Simulation summary

With r2SCAN, we obtain for Fe2Sr2OS2Cl2 in I4/mmm (-2% uniaxial strain parallel to [001]) a net moment of 0.9 μB per atom.

Calculations on Ni4PdCo in P3m1 (under uniaxial strain of +2.4% in the [11-20] direction, other dimensions fixed) with HISS (remark: doubtful: the cell isn't fully relaxed) yield a net moment of 1.0 μB per atom.

With TASK, we obtain for Pd5CuTi2 in I4/mmm (-3.6% biaxial strain parallel to (001)) a net moment of 0.2 μB per atom.

Calculations on Ni2AlCu3 in P3m1 with r2SCAN (remark: doubtful) yield a net moment of 0.1 μB per atom.

With HSE06, we obtain for CuNi2Nb in P4/mmm (fixed NbIr2Cu cell) a net moment of 0.6 μB per atom.

With WC, we obtain for PtMn3 in Pm-3m (+1% biaxial strain parallel to (110)) a net moment of 0.5 μB per atom.

Calculations on Cu3Ti5 in P-4m2 with WC yield a net moment of 0.1 μB per atom.

Calculations on Al3Co2Mn in Cmmm with r2SCAN (remark: not the ground state) yield a net moment of 0.0 μB per atom.

Calculations on FeCaSrBaO5 in Imm2 (under 8 GPa) with HSE06 (remark: doubtful: the cell isn't fully relaxed) yield a net moment of 0.3 μB per atom.

Calculations on VGaLi2O4 in I-4 with LDA+U yield a net moment of 0.2 μB per atom.

With PBEsol+SOC, we obtain for MnLa3N in P4/mmm (remark: doubtful) a net moment of 0.5 μB per atom.

With PBEsol, we obtain for VNbBr6 in I4/mmm a net moment of 0.0 μB per atom.

Calculations on Co3HoB2 in P6/mmm (+1.5% uniaxial strain parallel to [11-20]) with PBEsol+SOC (remark: doubtful: the cells may be in different spin or electronic states, so their differences needn't come from the stated change) yield a net moment of 0.6 μB per atom. Measurements on unstrained Co3HoB2 (P6/mmm) find a saturation moment per atom of 1.627 μB (magnetization at 4.2 K up to 7 T).

Calculations on Ti4WCo5 in P4/mmm with PBEsol (remark: doubtful) yield a net moment of 0.0 μB per atom.

Calculations on InCoO4 in P21/c with PBEsol yield a net moment of 0.3 μB per atom.

With LDA, we obtain for GaZnSm2 in P4/mmm a net moment of 3.0 μB per atom.

Calculations on CrRbS2 in R3m (-1% biaxial strain parallel to (10-10)) with HSE06 yield a net moment of 0.8 μB per atom.

Calculations on Rh3Cu2In in P4/mmm (on the lattice of Rh3Zn2In) with LDA yield a net moment of 0.2 μB per atom.

Calculations on CrMn2Pd in Fm-3m with OFR2 (remark: doubtful) yield a net moment of 1.2 μB per atom.

Calculations on Ga2MoNaF6 in Fm-3m with HISS yield a net moment of 0.3 μB per atom.

With PBEsol+U, we obtain for CoSr2BaSi2O8 in P-3m1 a net moment of 0.2 μB per atom.

With WC, we obtain for Fe2O3 in R-3c a net moment of 0.4 μB per atom. Experimentally, it has a saturation moment per atom of 0.002 μB (α (hematite), in a saturating field, along perpendicular to [111], weak ferromagnetic moment of canted antiferromagnet).

Calculations on tetragonal Heusler FeRh2Sb with r2SCAN yield a net moment of 0.9 μB per atom. In the lab, FeRh2Sb (phase not stated) shows a saturation moment per atom of 0.7 μB (77 K, in 7 kOe).

Calculations on ZnFe2Y3 in P4/mmm with r2SCAN yield a net moment of 0.6 μB per atom.

With HSE06, we obtain for Gd6TeO12 in R-3 a net moment of 2.2 μB per atom.

With r2SCAN, we obtain for NiPtCo2Cu2 in P4/mmm a net moment of 0.8 μB per atom.

With LDA, we obtain for MnBaSi in P4/nmm a net moment of 0.8 μB per atom.

With mBEEF, we obtain for RuCo3GeSi3 in R3 a net moment of 0.2 μB per atom.

Calculations on MoCuNi2 in I4/mmm (on the lattice of MoPtNi2) with WC yield a net moment of 0.0 μB per atom.

Calculations on ZrV2S3Se3 in P3m1 with r2SCAN yield a net moment of 0.2 μB per atom.

Calculations on CoC2N2S2 in C2/m with r2SCAN+rVV10+SOC yield a net moment of 0.4 μB per atom.

With PBEsol, we obtain for Ag3Ni5 in Cmmm a net moment of 0.3 μB per atom.